First-principles data

CdGa4P4S (space group R3m, rhombohedral), +1.5% (10-10) biaxial strain | PET-OMAD-S (machine-learned potential) | V/N 21.3 Å³/atom
cubic SrTiO3, -2.4% (111) biaxial strain | mBEEF | strain-induced change in total energy 18.15 meV/atom | average in-plane normal stress (+ tensile, − compressive) -9.926 GPa
Y2PtZn (space group P4/mmm, tetragonal) | SevenNet-l3i5 (machine-learned potential) | formation energy from the elements -0.83 eV atom⁻¹
AgPt (space group P4/mmm, tetragonal) | PBEsol | formation energy from the elements 0.06 eV atom⁻¹
SrCaZnS3 (space group Cmcm, orthorhombic) | r2SCAN | V/N 23.4 Å³/atom
InB3NP3 (space group Pm, monoclinic), at p = 3 GPa | GFN1-xTB (tight binding) | V/N 13.1 Å³/atom
Rb2AgNbO4 (space group I-42m) | PBEsol | ρ 4.525 g/cm3 | mean distance to the closest neighbouring atom 2.126 Å | cell length a 5.122 Å | unit-cell parameter c 12.19 Å | ⟨d⟩ from the Ag site to its 4 NNs 2.370 Å
Ir2AgCuAl6 (space group P3m1, trigonal) | r2SCAN | ρ 7.560 g/cm3 | mean distance to the closest neighbouring atom 2.499 Å | cell length a 4.176 Å | unit-cell parameter c 10.44 Å | ⟨d⟩ from the Ir site to its 11 NNs 2.671 Å
FeTeCl7 (space group P1, triclinic), at p = 4 GPa | rev-vdW-DF2 | V/N 23.3 Å³/atom; vs lab value: FeTeCl7 (P1) at ambient pressure: volume = 29.35 Å³/atom (diffraction)
Nb2MnTe4 (space group C2/m), spins parallel | WC | net magnetization 0.58 Bohr magnetons per atom
BaCa2ScO4F (space group I4/mcm, tetragonal) | SevenNet-0 (machine-learned potential) | Hill shear modulus 44.01 GPa | VRH Young's modulus 111.9 GPa | elastic stiffness coefficient c11 136.2 GPa | elastic stiffness coefficient c12 49.92 GPa | elastic stiffness coefficient c13 44.22 GPa | elastic stiffness coefficient c33 192.2 GPa
Ir4Bi4TeS3 (space group R3) | PBEsol | harmonic mean of the directional hole effective masses 0.330 m0 | median energy of optical transitions 2.416 eV
CaAgBi (space group P63mc), at 4 GPa | HSE06 | theoretical direct gap Eg,dir 0.335 eV
Mg5ZnSe3Te3 (space group P3m1) | PET-MAD-S 1.6 (machine-learned potential) | Hill shear modulus 14.60 GPa | VRH Young's modulus 39.31 GPa | elastic stiffness coefficient c11 66.14 GPa | elastic stiffness coefficient c12 33.28 GPa | elastic stiffness coefficient c13 28.30 GPa | elastic stiffness coefficient c33 72.39 GPa
PtPd2Al (space group Fmmm, orthorhombic), uniaxial [100] strain of -2% | MACE-MPA-0 (machine-learned potential) | strain-induced change in total energy 1.409 meV/atom | uniaxial tensile stress (negative in compression) -1.475 GPa
NbRu4Al3 (space group P4/mmm) | r2SCAN | density of electronic states g(E) within roughly 0.4 eV on either side of the Fermi level 0.529 states/eV per atom